Computed values

At the QSGW level, ordered In0.5Al0.5P (space group P3m1) shows a calculated direct band gap of 2.743 eV. Experimentally, In0.5Al0.5P (alloy, F-43m) has a smallest direct gap of 2.69 eV (film, 5 K).
According to HSE06 hybrid DFT, CdMg2O3 (space group P-3m1) has a calculated direct band gap of 3.775 eV.
According to r²SCAN0, Rb4AuCl3 (space group Cmmm) (on the lattice of Rb4AuBr3) has a calculated direct band gap of 4.891 eV.
At the HSE06 hybrid DFT level, Pb2K2S3 (space group C2/m) shows a calculated direct band gap of 2.030 eV.
At the HSE12s level, Bi2Au3KRb2 (space group R-3m) shows a calculated direct band gap of 1.581 eV, a mh* (harmonic average over directions) of 0.445 m0, an isotropic shear modulus μ (Hill approximation) of 5.48 GPa, a VRH-averaged elastic modulus E of 14.78 GPa, an elastic tensor component C11 of 25.25 GPa and an elastic tensor component C12 of 8.50 GPa.
At the DFT (PBEsol) level, NbBiBa2O6 (space group R-3) (+2% biaxial strain parallel to (0001), zero out-of-plane strain) shows a calculated direct band gap of 2.161 eV. Experiment gives NbBiBa2O6 (double perovskite, R-3) a smallest direct gap of 3.24 eV (film, UV-vis transmission and reflection).
According to r2SCAN meta-GGA, ordered Cd0.6Hg0.4Se (space group R3m) (+1% biaxial strain parallel to (10-10)) (remark: doubtful: the gap is so narrow that the bands may be crossed or inverted) has a calculated direct band gap of 0.132 eV.
At the r2SCAN meta-GGA level, TiSi2C3 (space group P63mc) (under uniaxial strain of +1% in the [0001] direction) shows a calculated direct band gap of 1.742 eV.
At the DD-RSH-CAM level, B7NP6 (space group I-4m2) shows a calculated direct band gap of 1.337 eV.
According to LMBJ, BaCsAs (space group P4/nmm) has a calculated direct band gap of 1.773 eV.
According to HSE06 hybrid DFT, Sc2MgSeSTe2 (space group P1) (lattice parameters set to MgIn2SeSTe2 values) has a calculated direct band gap of 2.419 eV.
According to HSE06 hybrid DFT, HfMnO3 (space group R-3) (lattice parameters set to MnPtO3 values) has a calculated direct band gap of 4.769 eV and a largest local magnetic moment (spin contribution) of 4.341 Bohr magnetons.
At the HSE06 hybrid DFT level, Ga2Au2Te3Se (space group C2) (-3.6% biaxial strain parallel to (001)) shows a calculated direct band gap of 0.329 eV.
At the revTPSS level, SbB3O6 (space group C2) shows a calculated direct band gap of 4.579 eV.
According to r²SCAN+D3(BJ), rhombohedral diarsenic tritelluride (under uniaxial strain of -4.5% in the [0001] direction) (remark: doubtful: the gap is so narrow that the bands may be crossed or inverted) has a calculated direct band gap of 0.073 eV. As measured, unstrained As2Te3 (monoclinic, C2/m) has a band gap of 1.0 eV (0 K).
At the HSE06 hybrid DFT level, RhNaCs2Cl6 (space group P-3m1) shows a calculated direct band gap of 3.565 eV.
At the r²SCANh level, titanium nitride iodide (space group P4/nmm) shows a calculated direct band gap of 1.285 eV.
According to DD-RSH-CAM+SOC, AgYTe2 (space group P2/m) has a calculated direct band gap of 1.671 eV.
At the TASK level, cubic antiperovskite Mg3NSb (-1.6% biaxial strain parallel to (001)) shows a calculated direct band gap of 1.848 eV. As measured, Mg3NSb (Pm-3m) has a smallest direct gap of 1.3 eV (film, 295 K, optical absorption onset).
According to HSE06 hybrid DFT, AuNaK2O (space group P4/mmm) has a calculated direct band gap of 1.891 eV.
At the HSE06 hybrid DFT level, CdAg2GeSeTe3 (space group Cm) (under uniaxial strain of +1% in the [100] direction) shows a calculated direct band gap of 0.589 eV, a strain-induced change in total energy of 0.403 meV/atom and a uniaxial stress (tension positive) of 0.433 GPa.
At the HSE06 hybrid DFT level, RbAlGeBr6 (space group P312) shows a calculated direct band gap of 4.292 eV.
According to HISS, CsBe4P3 (space group P4/mmm) (at 4 GPa) has a calculated direct band gap of 1.692 eV.
According to HLE17, Cu2AlBS4 (space group I-4) (+1.6% biaxial strain in the (001) plane) has a calculated direct band gap of 3.051 eV.